With rev-vdW-DF2, we obtain for rhombohedral GeSn3C6 in No. 160 a volume of 13.1 Å3/atom.
Calculations on orthorhombic Na3VAs2Cl2 in No. 42 (at a pressure of 2 GPa) with vdW-DF-cx yield a volume of 22.6 Å3/atom.
Calculations on trigonal K2GeF6 in No. 164 with PBEsol yield a volume of 14.2 Å3/atom. As measured, it has a volume of 14.13 Å³/atom (diffraction).
With PBEsol, we obtain for trigonal IrNi3Cu2Al4 in No. 156 a volume of 13.5 Å3/atom.
Calculations on Bi2TiAlO6 in Amm2 with AM05 yield a volume of 11.7 Å3/atom.
With rev-vdW-DF2, we obtain for orthorhombic Pb2InVO6 in No. 25 ((001) in-plane biaxial strain of +1%) a volume of 14.8 Å3/atom.
Calculations on rhombohedral PbSi5N8 in No. 166 with MACE-MPA-0+D3(BJ) (machine-learned potential) yield a volume of 9.4 Å3/atom.
Calculations on monoclinic Y2GeSiO7 in No. 8 ((010) in-plane biaxial strain of +0.75%) with MACE-MPA-0 (machine-learned potential) yield a volume of 14.1 Å3/atom.
Calculations on monoclinic MnFeGa2F10 in No. 12 ((001) in-plane biaxial strain of -3%) with PBE yield a volume of 13.1 Å3/atom.
Calculations on InB5N4P2 in Cm with rev-vdW-DF2 yield a volume of 12.2 Å3/atom.
Calculations on tetragonal SrCdAsF in No. 129 with SevenNet-l3i5 (machine-learned potential) yield a volume of 21.9 Å3/atom.
Calculations on orthorhombic Cd2Mg2S3Te in No. 47 with r2SCAN yield a volume of 21.3 Å3/atom.